formula & space group & system & functional & remark & computed band gap [eV] & expt. \\
\hline
KTlS3 & Cmc21 & under +1.12% shear between [001] and [010] & DSH & - & 2.31 & - \\
permingeatite (Cu3SbSe4) & - & - & HISS & doubtful & 0.26 & band gap = 0.3 eV (direct, approximate) \\
ordered Zn0.25Cd0.75At2 & P-3m1 & - & HISS+SOC & - & 1.49 & - \\
MgAl & P4/mmm & - & HSE06 & - & 0.00 & MgAl (phase not stated): band gap = 0 eV (metallic, no gap) \\
Ti2Ru4IrAl3 & P4mm & - & PBEsol & - & 0.00 & - \\
TaMo2S2Se4 & P3m1 & - & rev-vdW-DF2 & - & 0.00 & - \\
TlGaSSe & C2/m & under uniaxial strain of +3% in the [100] direction, other dimensions fixed & MS2 & - & 0.72 & - \\
MgCN2 & Pnma & at a pressure of 1.5 GPa & r²SCAN & - & 4.89 & - \\
RbNaS & P-6m2 & - & HSE06 & - & 2.84 & - \\
ordered Sr0.5Ca0.5TiO3 & R3 & - & RS-DDH & - & 5.94 & - \\
CaAgSbO4 & I-4 & - & AM05 & - & 1.02 & - \\
BSi2P & I-42d & at a pressure of 2 GPa & mBJ & - & 1.01 & - \\
PNSe & P32 & - & DSH & - & 2.99 & - \\
ordered Cd0.8Hg0.2Te & I-4 & - & HSE06 & - & 1.18 & Cd0.8Hg0.2Te (alloy, F-43m): band gap = 1.05 eV (300 K, optical transmission) \\
Ti3Mo2Si2C7 & R3m & (0001) biaxial strain, ε = -2.25% & r²SCAN & - & 0.00 & - \\
Cu3TaSe2STe & Cm & - & RS-DDH & - & 2.31 & - \\
Si & C2/m & +2% uniaxial deformation along [100] & HSE12s & - & 0.85 & unstrained Si (diamond cubic, Fd-3m): band gap = 1.12 eV (300 K, absorptance spectroscopy with Tauc analysis) \\
PbIn4P4Se & R3m & using the CdIn4P4Se cell parameters & RS-DDH+SOC & - & 0.85 & - \\
Zn6S5Te & Cm & under uniaxial strain of +2% in the [010] direction, other dimensions fixed & HSE06 & - & 1.87 & - \\
Ga3BP4 & P-4m2 & - & r2SCAN0 & - & 2.20 & - \\
Cu2ScAlCl8 & C2 & - & GW (G₀W₀@HSE06) & - & 5.44 & - \\
α′-Ga2S3 & Cc & at a pressure of 2 GPa & MN12-SX & - & 3.14 & Ga2S3 (monoclinic, Cc) at ambient pressure: band gap = 3.05 eV (single crystal, 300 K, thermoreflectance) \\
Ba3Lu2O7 & I4/mmm & +2% biaxial strain in the (110) plane & PBEsol & - & 0.00 & - \\
KTaAs2 & I-42d & -0.8% biaxial strain in the (001) plane & DD-r2SCANH & - & 1.04 & - \\
Al2BAs3 & Imm2 & - & HSE06 & - & 1.44 & - \\
LiHf2N3 & P-3m1 & - & HSE06 & - & 2.92 & - \\
ZnMoO4 & I41/a & at a pressure of 8 GPa & B1WC & - & 2.74 & ZnMoO4 (P2/c) at ambient pressure: band gap = 3.17 eV (powder, diffuse reflectance) \\
Zr2VAl3 & R-3m & - & LDA & - & 0.00 & - \\
Ca2Rh3In & R-3m & - & PBEsol & - & 0.00 & - \\
BaCa8As6 & R-3 & on the lattice of BaSr8As6 & LDA & - & 0.55 & - \\
Cd2SiO4 & I-42d & - & HSE06 & - & 3.29 & - \\
HfV5W2 & I4/mmm & - & PBEsol & - & 0.00 & - \\